DFT results

Formula & Symmetry & Theory & Remark & Result & experiment \\
\hline
irarsite (IrAsS) & P213 & the RPA on formation and cohesion (on r2SCAN's orbitals) & from grey As & energy of formation from the elements within the RPA -0.68 eV atom⁻¹ & - \\
Fe$_{2}$Co$_{3}$Ge & P$\bar{3}$m1 & the RPA on formation and cohesion (on r2SCAN's orbitals) & from ferromagnetic hcp Co & energy of formation from the elements within the RPA -0.13 eV atom⁻¹ & - \\
Zr2NbB6 & P6/mmm & the RPA on formation and cohesion (on r2SCAN's orbitals) & from hcp Zr & energy of formation from the elements within the RPA -0.96 eV atom⁻¹ & - \\
FeB-type TiSi & Pnma & the RPA on formation and cohesion (on r2SCAN's orbitals) & from hcp Ti & energy of formation from the elements within the RPA -0.69 eV atom⁻¹ & formation enthalpy = -39.2 kcal/mol (orthorhombic) \\
AgCuS & Cmcm & the RPA on formation and cohesion (on r2SCAN's orbitals) & - & energy of formation from the elements within the RPA -0.18 eV atom⁻¹; RPA cohesive energy 3.09 eV atom⁻¹ & - \\
Hf$_{3}$GaC & Cmcm & the RPA on formation and cohesion (on r2SCAN's orbitals) & - & energy of formation from the elements within the RPA -0.71 eV atom⁻¹; RPA cohesive energy 6.49 eV atom⁻¹ & - \\
AuBe & P213 & the RPA on formation and cohesion (on r2SCAN's orbitals) & - & energy of formation from the elements within the RPA -0.11 eV atom⁻¹; RPA cohesive energy 3.35 eV atom⁻¹ & - \\
InSn3Bi & P21/m & the RPA on formation and cohesion (on r2SCAN's orbitals) & from white Sn & energy of formation from the elements within the RPA 0.08 eV atom⁻¹ & - \\
CrSi2-type NbGe$_{2}$ & - & the RPA on formation and cohesion (on r2SCAN's orbitals) & - & energy of formation from the elements within the RPA -0.36 eV atom⁻¹; RPA cohesive energy 5.26 eV atom⁻¹ & formation enthalpy = -87.1 kJ/mol (hexagonal, 298 K, derived from disproportionation temperature and thermodynamic data) \\
AcPt2Al & P63/mmc & the RPA on formation and cohesion (on r2SCAN's orbitals) & - & energy of formation from the elements within the RPA -1.06 eV atom⁻¹; RPA cohesive energy 5.63 eV atom⁻¹ & - \\
ordered In$_{0.75}$Ga$_{0.25}$Bi & P$\bar{4}$3m & the RPA on formation and cohesion (on r2SCAN's orbitals) & - & energy of formation from the elements within the RPA 0.08 eV atom⁻¹; RPA cohesive energy 2.45 eV atom⁻¹ & - \\
Fe$_{5}$Co$_{4}$ & I4/mmm & the RPA on formation and cohesion (on r2SCAN's orbitals) & from ferromagnetic hcp Co & energy of formation from the elements within the RPA -0.14 eV atom⁻¹ & - \\
Mg$_{2}$NbN$_{3}$ & C2/c & the RPA on formation and cohesion (on r2SCAN's orbitals) & - & energy of formation from the elements within the RPA -1.12 eV atom⁻¹; RPA cohesive energy 5.12 eV atom⁻¹ & - \\
ScTiGe4 & Amm2 & the RPA on formation and cohesion (on r2SCAN's orbitals) & from hcp Ti & energy of formation from the elements within the RPA -0.46 eV atom⁻¹ & - \\
TiAs & P63/mmc & the RPA on formation and cohesion (on r2SCAN's orbitals) & from hcp Ti and grey As & energy of formation from the elements within the RPA -0.97 eV atom⁻¹ & - \\
D022 VAl$_{3}$ & I4/mmm & the RPA on formation and cohesion (on r2SCAN's orbitals) & - & energy of formation from the elements within the RPA -0.31 eV atom⁻¹ & formation enthalpy = -111 kJ/mol (at 298 K, by calorimetry) \\